[PBEsol] orthorhombic Ce₂PdPt₅Al₄ intermetallic (Cmmm, orthorhombic): spin polarisation near the Fermi level = 51.75 %, largest spin moment on one atom = 0.656 μB
[r2SCAN] In3TiCu2O6 (C2/m) (remark: doubtful): spin polarisation near the Fermi level = 9.01 %
[r2SCAN] Ti5Co4Al (P4/mmm), -3% biaxial strain in the (110) plane: spin polarisation near the Fermi level = 46.62 %, largest spin moment on one atom = 1.263 μB
[PBEsol] tetragonal CoNi₅Cu₄ intermetallic (P4/mmm, tetragonal), uniaxial ε_[100] = -2.4%, ε⊥ = 0 (remark: doubtful): spin polarisation near the Fermi level = -31.61 %, energy relative to the unstrained cell = 7.353 meV/atom
[r2SCAN+rVV10] tetragonal Hf₃FeIr₂ intermetallic (P4/mmm, tetragonal), under biaxial strain of +2.4% in the (001) plane: spin polarisation near the Fermi level = 22.07 %, largest spin moment on one atom = 1.578 μB
[LDA] cubic sodium gold manganese telluride (NaAu₃MnTe₄) (P4̄3m, cubic): spin polarisation near the Fermi level = 43.41 %, largest spin moment on one atom = 3.389 μB
[MN15-L] L12 CoNi₃ (Pm3̄m, cubic): spin polarisation near the Fermi level = -78.65 %, largest spin moment on one atom = 2.139 μB; vs observed: CoNi3 (alloy, Fm-3m): ordered moment 1.9 μB (for Co, neutron diffuse scattering)
[PBEsol] FeCo2PtN (P4/mmm), -2% biaxial strain in the (001) plane: spin polarisation near the Fermi level = -51.05 %, largest spin moment on one atom = 2.609 μB, orbital moment of the most magnetic element = 0.039 μB, energy relative to the unstrained cell = 15.01 meV/atom, mean in-plane stress, positive in tension = -11.64 GPa
[PBEsol] EuMg5 (P6/mmm): spin polarisation near the Fermi level = 50.76 %, largest spin moment on one atom = 6.937 μB
[rVV10] VNb2WSe8 (Pmm2) (remark: doubtful): spin polarisation near the Fermi level = -11.97 %
[PBEsol] monoclinic LaY₂Co₄In₂ intermetallic (C2/m, monoclinic): spin polarisation near the Fermi level = -3.94 %, largest spin moment on one atom = 0.566 μB
[r2SCAN] tetragonal Ag₇Ni₂ intermetallic (I4/mmm, tetragonal), initial space group: Immm (remark: doubtful): spin polarisation near the Fermi level = -44.94 %
[HSE06] hexagonal uranium palladium antimonide (UPdSb) (P6₃/mmc, hexagonal): spin polarisation near the Fermi level = 46.24 %, largest spin moment on one atom = 2.437 μB
[LDA] tetragonal MnCu₄Cd₅ intermetallic (P4/mmm, tetragonal) (remark: doubtful): spin polarisation near the Fermi level = -21.91 %
[PBEsol] tetragonal manganese phosphide (Mn₃P) (I4̄, tetragonal), under uniaxial strain of +1.6% in the [001] direction: spin polarisation near the Fermi level = -3.17 %, uniaxial stress, positive in tension = 5.061 GPa
[r2SCAN] rhombohedral titanium vanadium molybdenum oxide (TiVMo₂O₆) (R3, rhombohedral), under uniaxial strain of -1% in the [0001] direction (remark: doubtful): spin polarisation near the Fermi level = -18.32 %, largest spin moment on one atom = 1.435 μB, energy relative to the unstrained cell = -2.815 meV/atom
[EV93] MnFe8Pt2Pd (Amm2) (remark: not the ground state): spin polarisation near the Fermi level = -61.07 %, largest spin moment on one atom = 3.531 μB
[rev-vdW-DF2] Ta2WVTe8 (P3m1), +1.6% biaxial strain in the (0001) plane, other dimensions held: spin polarisation near the Fermi level = -5.12 %, largest spin moment on one atom = 0.939 μB, mean in-plane stress, positive in tension = 2.098 GPa
[r2SCAN] Mo3Fe (Pm-3n) (remark: doubtful): spin polarisation near the Fermi level = 4.33 %
[PBEsol] tetragonal uranium cobalt silicide (UCo₅Si₃) (P4/mmm, tetragonal), (001)-plane biaxial strain: +2.25%, cell clamped out of plane: spin polarisation near the Fermi level = 34.00 %, energy relative to the unstrained cell = 3.748 meV/atom, mean in-plane stress, positive in tension = 7.759 GPa
[PBEsol] tetragonal Pd₂Co₃Pt₂Ni intermetallic (I4̄m2, tetragonal), under biaxial strain of -1.5% in the (100) plane: spin polarisation near the Fermi level = -63.87 %, largest spin moment on one atom = 1.902 μB, energy relative to the unstrained cell = 5.693 meV/atom, mean in-plane stress, positive in tension = -4.928 GPa
[r2SCAN] tetragonal Li₄MnPd₅ intermetallic (P4/mmm, tetragonal) (remark: not the ground state): spin polarisation near the Fermi level = -8.94 %, shear modulus (Hill average) = 37.94 GPa, Young's modulus (Hill average) = 99.81 GPa, elastic constant C11 = 121.1 GPa, elastic constant C12 = 71.32 GPa, elastic constant C13 = 75.07 GPa
[HSE06] rhombohedral zirconium molybdenum chromium carbide (Zr₂Mo₂CrC₅) (R3m, rhombohedral), under uniaxial strain of -1% in the [0001] direction: spin polarisation near the Fermi level = -11.59 %, largest spin moment on one atom = 2.438 μB
[PBEsol] ZrTiV2Pd12 (I4/mmm) (remark: doubtful: the average over energy may be far from the value at the Fermi level itself, and can even change the other way): spin polarisation near the Fermi level = 70.91 %
[optPBE-vdW] CuAgIrBr6 (R3), +2.4% biaxial strain in the (0001) plane, other dimensions held (remark: doubtful: the smearing may have much effect on the result): spin polarisation near the Fermi level = -38.48 %, largest spin moment on one atom = 0.296 μB
[PBEsol] cubic CmPt₂ (Fd3̄m, cubic) (remark: doubtful): spin polarisation near the Fermi level = -5.76 %
[PBEsol] Cs2VCl5Br (I4mm): spin polarisation near the Fermi level = 100 %, largest spin moment on one atom = 0.995 μB
[r2SCAN] trigonal BaIrGeO₆ (P312, trigonal), under biaxial strain of +2% in the (0001) plane: spin polarisation near the Fermi level = 76.54 %, largest spin moment on one atom = 1.521 μB, mean in-plane stress, positive in tension = 5.023 GPa
[LDA (VWN)] Mg2GdNi9 (R-3m) (remark: doubtful): spin polarisation near the Fermi level = 1.74 %
[PBEsol] orthorhombic MnFe₃CoNi₃ intermetallic (Imm2, orthorhombic), fixed MnFe₃PtNi₃ cell (remark: doubtful): spin polarisation near the Fermi level = -34.77 %
[PBEsol] orthorhombic MnFe₆Al₅ intermetallic (Cmmm, orthorhombic), under biaxial strain of -3% in the (001) plane (remark: doubtful): spin polarisation near the Fermi level = -13.73 %, energy relative to the unstrained cell = 20.66 meV/atom
[PBEsol] CeSF (P4/nmm), +1.5% biaxial strain in the (001) plane: spin polarisation near the Fermi level = 96.08 %, largest spin moment on one atom = 0.880 μB, energy relative to the unstrained cell = 3.829 meV/atom, mean in-plane stress, positive in tension = 2.285 GPa